Within QSGW with the vertex, InAl2P3 (Cc, no. 9) is found to have a fundamental gap from vertex-corrected quasiparticle self-consistent GW of 2.66 eV and an Eg^dir (QSGW + vertex) of 2.83 eV.
Li3VO4 (Pmn21) was studied in QSGW with the vertex, where its fundamental gap from vertex-corrected quasiparticle self-consistent GW equals 7.52 eV and its Eg^dir (QSGW + vertex) equals 7.58 eV. In the lab, it shows an optical gap of 3.87 eV (single crystal, UV-visible transmission edge).
KNb3O8 (P21/m, no. 11) was studied in QSGW with the vertex, where its fundamental gap from vertex-corrected quasiparticle self-consistent GW equals 6.34 eV and its Eg^dir (QSGW + vertex) equals 6.39 eV. As measured, KNb3O8 (Cmcm) has an optical gap of 3.7 eV (at an unstated temperature, on a powder).
Within QSGW with the vertex, AgAlO2 (Pna21, no. 33) is found to have a fundamental gap from vertex-corrected quasiparticle self-consistent GW of 3.84 eV and an Eg^dir (QSGW + vertex) of 4.11 eV. As measured, it has a band gap of 2.8 eV (powder).
Within QSGW with the vertex, LiTaO2 (P63/mmc, no. 194) is found to have a fundamental gap from vertex-corrected quasiparticle self-consistent GW of 2.95 eV and an Eg^dir (QSGW + vertex) of 2.95 eV.
Rb4CdP2 (R-3m, no. 166) was studied in QSGW with the vertex, where its fundamental gap from vertex-corrected quasiparticle self-consistent GW equals 2.01 eV and its Eg^dir (QSGW + vertex) equals 2.17 eV.
wurtzite AlN (P63mc, no. 186) was studied in QSGW with the vertex, where its fundamental gap from vertex-corrected quasiparticle self-consistent GW equals 6.62 eV and its Eg^dir (QSGW + vertex) equals 6.62 eV. In the lab, it shows a band gap of 6.2 eV (wurtzite, 300 K, direct).
zinc-blende BeS was studied in QSGW with the vertex, where its fundamental gap from vertex-corrected quasiparticle self-consistent GW equals 4.97 eV and its Eg^dir (QSGW + vertex) equals 7.59 eV. In experiments on it, the band gap is 5.5 eV.
alpha-SrSiO3 (C2/c, no. 15) was studied in QSGW with the vertex, where its fundamental gap from vertex-corrected quasiparticle self-consistent GW equals 9.23 eV and its Eg^dir (QSGW + vertex) equals 9.29 eV.
CaGeN2 (I-42d, no. 122) was studied in QSGW with the vertex, where its fundamental gap from vertex-corrected quasiparticle self-consistent GW equals 4.75 eV and its Eg^dir (QSGW + vertex) equals 4.75 eV.
Zr2N2Se (P63/mmc, no. 194) was studied in QSGW with the vertex, where its fundamental gap from vertex-corrected quasiparticle self-consistent GW equals 1.51 eV and its Eg^dir (QSGW + vertex) equals 2.80 eV.
rhombohedral Sb2Te3 was studied in QSGW with the vertex, where its fundamental gap from vertex-corrected quasiparticle self-consistent GW equals 0.49 eV and its Eg^dir (QSGW + vertex) equals 0.49 eV. In the lab, Sb2Te3 (R-3m) shows a band gap of 0.3 eV (tetradymite, 298 K).
BeGa2GeN4 (I-42m, no. 121) was studied in QSGW with the vertex, where its fundamental gap from vertex-corrected quasiparticle self-consistent GW equals 4.61 eV and its Eg^dir (QSGW + vertex) equals 4.61 eV.
NaInO2 (R-3m, no. 166) was studied in QSGW with the vertex, where its fundamental gap from vertex-corrected quasiparticle self-consistent GW equals 5.06 eV and its Eg^dir (QSGW + vertex) equals 5.14 eV. Experiment gives it an optical gap of 3.85 eV (from a Tauc plot, at an unstated temperature, by diffuse reflectance, on a powder) and a band gap of 3.9 eV (powder).
Within QSGW with the vertex, orthorhombic MgGeN2 (Pna21, no. 33) is found to have a fundamental gap from vertex-corrected quasiparticle self-consistent GW of 5.22 eV and an Eg^dir (QSGW + vertex) of 5.22 eV. In the lab, MgGeN2 (Pna21) shows a band gap of 4.28 eV (film, optical transmittance).
PtPS (Pbcn, no. 60) was studied in QSGW with the vertex, where its fundamental gap from vertex-corrected quasiparticle self-consistent GW equals 2.53 eV and its Eg^dir (QSGW + vertex) equals 2.65 eV.